{"formula": "strontium vanadium chromium oxide Sr4VCr6O16", "sg": "Imm2", "xc": "PBE+U", "net magnetic moment [μB/atom]": 0.04}
{"formula": "AlB3P4", "sg": "Pmm2", "xc": "HSE06@PBE", "calculated band gap [eV]": 1.34}
{"formula": "ZrPt3Si3Ge", "sg": "Pm", "case": "(001) in-plane biaxial strain of -1%", "xc": "DFT-PBEsol", "longest distance from Zr to its first shell of neighbours [Å]": 3.337, "strain normal to the (001) plane [%]": 1.375}
{"formula": "lithium lead germanide LiPbGe", "sg": "P63/mmc", "xc": "MACE-MPA-0 (machine-learned potential)", "volume [Å³/atom]": 23.1}
{"formula": "WFe intermetallic", "sg": "Cmmm", "case": "(001) in-plane biaxial strain of -2.4%", "xc": "EAM (force field)", "volume [Å³/atom]": 13.4}
{"formula": "YCd intermetallic", "sg": "Pm-3m", "xc": "DFT (r2SCAN)", "remark": "without LO-TO splitting", "highest zone-center phonon frequency [cm-1]": 129}
{"formula": "ordered Cd0.5Hg0.5Se", "sg": "P3m1", "case": "(0001) in-plane biaxial strain of +1%", "xc": "Stillinger-Weber (force field)", "energy relative to the unstrained cell [meV/atom]": 1.688, "mean in-plane stress, positive in tension [GPa]": 0.966}
{"formula": "alpha-PbO2-type GeO2", "xc": "r2SCAN+D3(BJ)", "static dielectric constant": 12.8, "experimental value": "GeO2 (phase not stated): static permittivity 7.44 (in the basal plane, 298 K, infrared)"}
{"formula": "Fe3Co2Ni", "sg": "Cmmm", "case": "-1.5% uniaxial strain along [010], other dimensions held", "xc": "DFT-PBE", "density of states within about 0.2 eV of the Fermi level [states/eV per atom]": 0.967, "spin polarisation near the Fermi level [%]": -72.70, "largest spin moment on one atom [μB]": 2.718, "energy relative to the unstrained cell [meV/atom]": 2.443, "uniaxial stress, positive in tension [GPa]": -4.481}
{"formula": "titanium tungsten nitride TiWN2", "sg": "P-6m2", "case": "(0001) in-plane biaxial strain of +1%", "xc": "DFT-PBE", "mean Fermi velocity [10⁵ m/s]": 2.452, "energy relative to the unstrained cell [meV/atom]": 4.310, "mean in-plane stress, positive in tension [GPa]": 6.764}
{"formula": "tetragonal ZrO2", "case": "+2% uniaxial deformation along [100]", "xc": "DFT-PBEsol", "volume [Å³/atom]": 11.2, "experimental value": "unstrained ZrO2 (P42/nmc): volume 11.13 Å³/atom (diffraction)"}
{"formula": "Li4Co3TeO8", "sg": "R-3m", "xc": "PBE+U", "lattice constant a [Å]": 6.105, "lattice constant c [Å]": 14.53}
{"formula": "cadmium zinc oxide Cd2ZnO3", "sg": "C2/m", "xc": "DFT-PBEsol", "density of states within about 0.4 eV of the Fermi level [states/eV per atom]": 0.170}
{"formula": "TaNbN2", "sg": "Imm2", "case": "+1% uniaxial strain along [001]", "xc": "DFT-PBE", "energy relative to the unstrained cell [meV/atom]": 1.631, "uniaxial stress, positive in tension [GPa]": 5.158}
{"formula": "perovskite MgGeO3", "case": "(001) in-plane biaxial strain of -0.5%", "xc": "DFT-PBEsol", "lattice constant a [Å]": 5.117, "lattice constant b [Å]": 7.214, "lattice constant c [Å]": 4.980, "density [g/cm³]": 5.236, "mean distance to the nearest neighbour [Å]": 1.922, "shortest distance from Mg to its first shell of neighbours [Å]": 2.036, "experimental value": "unstrained MgGeO3 (ilmenite, R-3): density 4.97 g/cm³"}
{"formula": "Lu2AgTl intermetallic", "sg": "Fm-3m", "case": "at p = 3 GPa", "xc": "PET-MAD-S 1.6 (machine-learned potential)", "volume [Å³/atom]": 22.7}
{"formula": "CoAl3 intermetallic", "sg": "P4/mmm", "xc": "revTPSS", "density of states within about 0.2 eV of the Fermi level [states/eV per atom]": 0.436, "mean Fermi velocity [10⁵ m/s]": 5.880}
{"formula": "titanium ruthenium telluride TiRuTe", "sg": "F-43m", "xc": "DFT-PBEsol", "elastic constant C44 [GPa]": 58.48, "Poisson's ratio (Hill average)": 0.339, "longitudinal speed of sound in a polycrystal [km/s]": 5.404, "transverse speed of sound in a polycrystal [km/s]": 2.666, "elastic Debye temperature [K]": 336.8}
{"formula": "ordered Mg0.5Zn0.5O", "sg": "P3m1", "case": "-3.6% biaxial strain in (0001), no Poisson relaxation", "xc": "DFT-PBEsol", "mean distance to the nearest neighbour [Å]": 1.925, "shortest distance from Zn to its first shell of neighbours [Å]": 1.928, "longest distance from Zn to its first shell of neighbours [Å]": 1.939}
{"formula": "ZrTiSi2", "sg": "P21/m", "xc": "PET-OMat-S (machine-learned potential)", "volume [Å³/atom]": 16.4}
{"formula": "H2FeO2", "case": "sheet, +0.5% biaxial strain in its plane", "xc": "r2SCAN+rVV10", "net magnetic moment [μB/atom]": 0.80}
{"formula": "Zn3S2Se", "sg": "P3m1", "xc": "DFT (r2SCAN)", "formation energy [eV/atom]": -0.94}
{"formula": "AgCoAl", "sg": "I4mm", "case": "+3% biaxial strain in the (001) plane", "xc": "MACE-MPA-0 (machine-learned potential)", "remark": "without LO-TO splitting", "highest zone-center phonon frequency [cm-1]": 262}
{"formula": "Fe", "sg": "Fm-3m", "xc": "DFT (r2SCAN)", "remark": "doubtful", "volume [Å³/atom]": 10.1, "experimental value": "volume 11.58 Å³/atom (diffraction)"}
{"formula": "monoclinic NaN3", "case": "at p = 4.5 GPa", "xc": "GLLB-SC", "hole mass (harmonic mean over directions) [m_e]": 2.960}
{"formula": "ruthenium cobalt nickel silicide RuCo2NiSi8", "sg": "P4/mmm", "xc": "DFT (LDA)", "remark": "doubtful: it includes the strain energy of another functional's geometry", "formation energy [eV/atom]": -0.50}
{"formula": "ThCr2Si2-type SrPd2Sb2", "sg": "I4/mmm", "xc": "DFT (r2SCAN)", "density of states within about 0.2 eV of the Fermi level [states/eV per atom]": 0.365}
{"formula": "sodium copper fluoride NaCu3F7", "sg": "C2/c", "case": "(010) in-plane biaxial strain of -3%", "xc": "PET-OMat-S (machine-learned potential)", "volume [Å³/atom]": 12.2, "experimental value": "unstrained NaCu3F7 (C2/c): volume 12.06 Å³/atom (diffraction)"}
{"formula": "yttrium scandium gallium nitride YScGa2N4", "sg": "I-4", "xc": "DFT-PBEsol", "hole mass (harmonic mean over directions) [m_e]": 1.916}
{"formula": "ordered ScGa0.5Al0.5O3", "sg": "R3", "case": "at p = 5 GPa", "xc": "DFT-PBEsol", "calculated smallest direct gap [eV]": 4.929}
{"formula": "ordered MgHf0.5Zr0.5O3", "sg": "P4/mmm", "xc": "DFT-PBE", "mean electron effective mass [m_e]": 0.24}
{"formula": "h-BN", "sg": "P63/mmc", "case": "+1.5% uniaxial strain along [1-100]", "xc": "rev-vdW-DF2", "energy relative to the unstrained cell [meV/atom]": 5.054, "uniaxial stress, positive in tension [GPa]": 12.25}